Calculated properties

Task: estimate the TPSS result for a (101)-oriented film of RbInTe2 (about 8 Å thick, with gold in place of the outermost rubidium).
Answer: calculated smallest direct gap 1.456 eV

Task: estimate the PBE0@PBE result for a (11-20)-oriented surface of trigonal CdBeSeTe (#156) (10.4-Å-thick slab).
Answer: calculated smallest direct gap 3.090 eV

Task: estimate the PBEsol+D3 result for a (010)-oriented surface of monoclinic In3PAsSb (#8) (8.7-Å-thick slab).
Answer: calculated smallest direct gap 0.975 eV

Q: What does PBEsol give for a (10-10)-oriented surface of rhombohedral LaYO3 (#155) (5.2-Å-thick slab)?
A: The calculated smallest direct gap is 2.321 eV.

Q: What does HSE06@PBE give for a nanosheet of monoclinic Li2Mo6P3Cl3 (#6) (1L nanosheet)?
A: The calculated smallest direct gap is 0.211 eV.

Task: estimate the HSE06 result for a (100)-oriented surface of tetragonal ThSiO4 (#141) (10.7-Å-thick slab).
Answer: calculated smallest direct gap 6.132 eV

Task: estimate the PBE+D3(BJ) result for a nanosheet of monoclinic AlCl3 (#12) (number of layers: 2).
Answer: calculated smallest direct gap 5.373 eV

Task: estimate the HSE06@PBE result for rhombohedral Bi2Se3.
Answer: calculated smallest direct gap 0.521 eV
Experimentally, it has a band gap of 0.27 eV (tetradymite, 298 K).

Task: estimate the HSE03 result for a sheet of 1T-SnSe2 (P-3m1) (2 layers).
Answer: calculated smallest direct gap 1.403 eV
When bulk SnSe2 (CdI2 type, P-3m1) is measured, the smallest direct gap is 1.62 eV (single crystal, 300 K, forbidden direct transitions, optical absorption edge).

Q: What does PBEsol give for a (0001)-oriented surface of hexagonal K3P (#194) (14.6-Å-thick slab)?
A: The calculated smallest direct gap is 0.613 eV.

Task: estimate the PBE+D3 result for a nanosheet of monoclinic SbBr3 (#12) (number of layers: 2).
Answer: calculated smallest direct gap 2.414 eV

Q: What does vdW-DF-C09 give for orthorhombic YIn2N3 (#71)?
A: The calculated smallest direct gap is 0.482 eV.

Q: What does HSE06@PBE give for a nanosheet of monoclinic ordered W0.75Mo0.25S1.5Se0.5 (#8) (number of layers: 2)?
A: The calculated smallest direct gap is 1.941 eV.

Task: estimate the HSE06@PBE result for a sheet of CdCl2 (R-3m) (3 layers).
Answer: calculated smallest direct gap 4.938 eV
Experiment gives bulk CdCl2 (R-3m) a band gap of 6.4 eV (single crystal, near-normal-incidence reflectance).

Task: estimate the PBEsol result for a (100)-oriented surface of monoclinic ordered Ge0.5Si0.5O2 (#12) (8.7-Å-thick slab).
Answer: calculated smallest direct gap 0.428 eV

Task: estimate the LDA result for vacancy-ordered double perovskite Rb2TiCl6.
Answer: calculated smallest direct gap 2.075 eV

Q: What does PBEsol give for a (100)-oriented surface of tetragonal Be2Cd3S4Te (#119) (3.9-Å-thick slab)?
A: The calculated smallest direct gap is 1.287 eV.

Q: What does HSE06@PBE give for a sheet of In4Se3S (Cm) (2 layers)?
A: The calculated smallest direct gap is 1.836 eV.

Q: What does PBE give for the (11-20) surface of GeSi2 (P3m1) (3.9 Å film, hydrogen-capped)?
A: The calculated smallest direct gap is 2.131 eV.

Q: What does HSE06 give for a (110)-oriented surface of tetragonal Zn2SO (#123) (9.5-Å-thick slab)?
A: The calculated smallest direct gap is 2.753 eV.

Q: What does revPBE give for a (11-20)-oriented surface of rhombohedral NaBiS2 (#166) (4.1-Å-thick slab)?
A: The calculated smallest direct gap is 2.573 eV.
In experiments on NaBiS2 (alloy, Fm-3m), the band gap is 1.4 eV (nanostructure, optical absorption).

Task: estimate the r2SCAN+rVV10 result for monoclinic SnSSe (#12).
Answer: calculated smallest direct gap 1.249 eV

Task: estimate the WC result for a (010)-oriented surface of monoclinic SnGe2STe2 (#8) (4.2-Å-thick slab).
Answer: calculated smallest direct gap 1.155 eV

Task: estimate the PBE0@PBE result for a (001)-oriented surface of cubic MgO (#225) (10.5-Å-thick slab).
Answer: calculated smallest direct gap 5.906 eV
In experiments on bulk MgO (magnesia, Fm-3m), the band gap is 7.8 eV.

Q: What does revPBE give for a (11-20)-oriented surface of trigonal ordered Ga0.5Al0.5N (#156) (7.9-Å-thick slab)?
A: The calculated smallest direct gap is 2.296 eV.

Q: What does HSEsol give for a sheet of Ga2TeSe (P3m1) (3 layers)?
A: The calculated smallest direct gap is 1.277 eV.
In experiments on GaTe0.5Se0.5 (alloy, monoclinic, C2/m), the band gap is 1.8 eV (nanostructure, photoluminescence).

Q: What does HSE06@PBE give for the (10-10) surface of KTlCl2 (P-3m1) (7.5 Å film)?
A: The calculated smallest direct gap is 4.683 eV.

Task: estimate the r²SCAN result for tetragonal ordered Sr0.5Ca0.5TiO3 (#121).
Answer: calculated smallest direct gap 2.543 eV

Task: estimate the PBE result for CdInAlO4 (R3m).
Answer: calculated smallest direct gap 1.084 eV

Q: What does HSE06@PBE give for a nanosheet of monoclinic ordered In0.5Ga0.5Se (#8) (1L nanosheet)?
A: The calculated smallest direct gap is 2.536 eV.

Task: estimate the HSE06 result for the (010) surface of MgCdZn2O4 (Amm2) (8.0 Å film).
Answer: calculated smallest direct gap 0.616 eV

Q: What does rev-vdW-DF2 give for a sheet of SnPtS4 (C2/m) (3 layers)?
A: The calculated smallest direct gap is 1.048 eV.